Calculated properties

crystal & space group & system & functional & remark & result & experiment \\
\hline
wurtzite cadmium sulphide & - & -1.5% axial strain in the [1-100] direction & DFT (PBEsol) & without LO-TO splitting & highest zone-center phonon 299 cm⁻¹ & CdS (F-43m): highest zone-centre phonon 246 cm⁻¹ (film, 4.1 nm, 100 K, in situ resonant Raman) \\
orthorhombic InAl$_{3}$PAs$_{3}$ & Pmm2 & -3% [010] uniaxial strain, lateral dimensions fixed & DFT (PBEsol) & - & lowest optical phonon at the zone centre (negative if imaginary) 51.69 cm⁻¹ & - \\